First-principles data

[GFN1-xTB (tight binding)] Ga2AlP2As (Cm, no. 8): elastic Debye temperature = 355.9 K
[N12] AgGeSeF (P4/nmm, no. 129): energy of formation = -0.72 eV/atom
[LAK] TiCoSi (P63mc): volume = 13.4 Å³/atom
[vdW-DF-cx] BaZnO2 (P3121, no. 152): energy of formation = -2.38 eV/atom
[vdW-DF3-opt1] TaMo2S2Se4 (P3m1): volume = 19.6 Å³/atom
[DFT-PBEsol] In2GaAl2N5 (Cm): energy of formation = -0.66 eV/atom
[SevenNet-l3i5 (machine-learned potential)] GdCuMnGe2 (I-4m2), -2.4% biaxial strain in the (100) plane: lowest optical phonon at the zone centre (negative if imaginary) = 82.32 cm⁻¹
[DFT-HSE06] Cu2GeSTe2 (Imm2, no. 44): density of states within about 0.2 eV of the Fermi level = 0.127 states/eV per atom, shear modulus (Hill average) = 26.10 GPa, Young's modulus (Hill average) = 68.23 GPa, Poisson's ratio (Hill average) = 0.307, longitudinal speed of sound in a polycrystal = 4.084 km/s, transverse speed of sound in a polycrystal = 2.154 km/s
[PBEsol+D3(BJ)] KBaP (F-43m) (remark: without LO-TO splitting): top optical phonon = 194 cm-1
[DFT-r2SCAN] WMoPtAl (F-43m, no. 216): density = 13.70 g/cm³, mean distance to the nearest neighbour = 2.703 Å, lattice constant a = 6.243 Å, mean distance from the Pt site to its 8 nearest neighbours = 2.703 Å
[RPA@r²SCAN] Pd2AuIn (P4/mmm, no. 123): energy of formation = -0.50 eV/atom
[DFT-r2SCAN] SrIn2S4 (I422, no. 97): energy of formation = -1.25 eV/atom
[DFT (LDA)] NbIrCo2 (P4/mmm, no. 123), ε_biax = +1.6% in the (110) plane: volume = 12.8 Å³/atom
[PET-MAD-S 1.6 (machine-learned potential)] BaZnGa2Al (I-4m2, no. 119): shear modulus (Hill average) = 37.39 GPa, Young's modulus (Hill average) = 90.17 GPa, elastic constant C11 = 101.2 GPa, elastic constant C12 = 19.43 GPa, elastic constant C13 = 34.84 GPa, elastic constant C33 = 79.44 GPa
[DFT (LDA)] Sr4SSe3 (P4/mmm, no. 123) (remark: doubtful): mean electron mass = 0.36 m_e
[PET-OMat-S (machine-learned potential)] Zn2SeTe (I-42d, no. 122): shear modulus (Hill average) = 23.59 GPa, Young's modulus (Hill average) = 60.79 GPa, elastic constant C11 = 67.62 GPa, elastic constant C12 = 37.66 GPa, elastic constant C13 = 38.38 GPa, elastic constant C33 = 67.51 GPa
[DFT-PBEsol] MoCo (P4/mmm, no. 123), under biaxial strain of +2% in the (001) plane, other dimensions fixed: density of states within about 0.2 eV of the Fermi level = 0.740 states/eV per atom, mean Fermi velocity = 4.628 10⁵ m/s, energy relative to the unstrained cell = 18.97 meV/atom, mean in-plane stress, positive in tension = 11.90 GPa
[PET-OMAD-S (machine-learned potential)] arsenopyrite FeAsS: volume = 13.9 Å³/atom; vs measured: volume 14.62 Å³/atom (diffraction)
[DFT-r2SCAN] ferroelectric LiNbO3, -1.2% uniaxial deformation along [0001]: volume = 10.5 Å³/atom; vs measured: unstrained LiNbO3 (R3c): volume 10.63 Å³/atom (293 K, diffraction)
[optB88-vdW] Na2LaBiSe2S2 (P2/m, no. 10): energy of formation = -1.44 eV/atom
[DFT-HSE06] CsRbSn2O3 (R-3m, no. 166), 3 GPa: theoretical band gap = 1.48 eV
[DFT-HSE06] LiCuSc2S4 (I-42m): theoretical smallest direct gap = 2.892 eV
[N12] EuVNiAs2 (I-4m2, no. 119): volume = 17.4 Å³/atom
[LAK] La2InN (P63/mmc, no. 194): density of states within about 0.2 eV of the Fermi level = 1.067 states/eV per atom
[DFT-PBEsol] Sr2SnTe3Se (Ama2): energy of formation = -1.10 eV/atom
[BEEF-vdW] TiCoCu (Cmcm): density of states within about 0.2 eV of the Fermi level = 0.461 states/eV per atom
[DFT-r2SCAN] Ba2CuAgN (P4/mmm): density of states within about 0.2 eV of the Fermi level = 0.521 states/eV per atom, Drude plasma energy (mean over directions) = 3.678 eV, Drude plasma energy (in the basal plane) = 3.271 eV, Drude plasma energy (along c) = 4.381 eV, resistivity times mean free path, ρλ (mean over directions) = 19.09 10⁻¹⁶ Ω m², resistivity times mean free path, ρλ (in the basal plane) = 24.96 10⁻¹⁶ Ω m²
[PET-MAD-S 1.6 (machine-learned potential)] Hf4BN3 (Pm-3m): volume = 12.2 Å³/atom
[B3PW91] Rb3SbTe3 (R3m, no. 160): theoretical band gap = 2.16 eV
[DFT-r2SCAN] LiMgIrSn (F-43m, no. 216): energy of formation = -0.49 eV/atom
[DFT-PBEsol] Ta2Nb3C2N3 (P-6m2): density of states within about 0.2 eV of the Fermi level = 0.424 states/eV per atom, shear modulus (Hill average) = 196.9 GPa, Young's modulus (Hill average) = 491.0 GPa, elastic constant C11 = 578.2 GPa, elastic constant C12 = 207.3 GPa, elastic constant C13 = 132.1 GPa
[DFT-r2SCAN] CaAg2Se2 (P-3m1): elastic Debye temperature = 236.7 K